Simulation summary

Q: What does HSE give for Ba4Ti3Si3O16 (space group Cm, monoclinic)?
A: The computed band gap is 5.71 eV.

Q: What does optB86b-vdW give for NaOCN (space group R3m)?
A: The computed band gap is 4.45 eV.

Task: estimate the HSE result for NaTlSb2S4 (space group C2, monoclinic).
Answer: computed band gap 1.04 eV

Q: What does HSE give for SrSnS2 (space group Pm, monoclinic)?
A: The computed band gap is 0.40 eV.

Q: What does r²SCAN give for LaGaWO6 (space group P312, trigonal)?
A: The computed band gap is 3.19 eV.

Task: estimate the G0W0 with spin-orbit coupling result for SrTiGeO5 (space group Cc, monoclinic).
Answer: computed band gap 5.10 eV

Task: estimate the r2SCAN+rVV10 result for Ac4PbBi3 (space group Pm-3m).
Answer: computed band gap 0.00 eV

Task: estimate the r²SCAN result for Nd14Ti15O39S12 (space group Pmm2, orthorhombic) (remark: 4f levels left out).
Answer: computed band gap 0.95 eV

Q: What does r2SCAN+rVV10 give for RbNbBr6 (space group F-43m, cubic)?
A: The computed band gap is 1.53 eV.

Task: estimate the HSE result for Ca2RhH7 (space group R-3m).
Answer: computed band gap 4.14 eV

Task: estimate the HSE result for RaSrPbF6 (space group Imm2, orthorhombic).
Answer: computed band gap 6.31 eV

Q: What does DD-r2SCANH with spin-orbit coupling give for SrSn3F8 (space group P4mm, tetragonal)?
A: The computed band gap is 4.98 eV.

Task: estimate the r2SCAN+rVV10 result for Hg5As2I4 (space group I-4).
Answer: computed band gap 0.95 eV

Q: What does HSE give for Ca3AsCl3 (space group Pm-3m)?
A: The computed band gap is 2.76 eV.

Task: estimate the HSE result for RbK3Nb3SbO12 (space group R-3m, rhombohedral).
Answer: computed band gap 4.85 eV

Task: estimate the HSE result for monoclinic Ba2BiTaO6.
Answer: computed band gap 3.53 eV
When Ba2BiTaO6 (R-3) is measured, the band gap is 3.2 eV (film, 40 nm, optical absorption).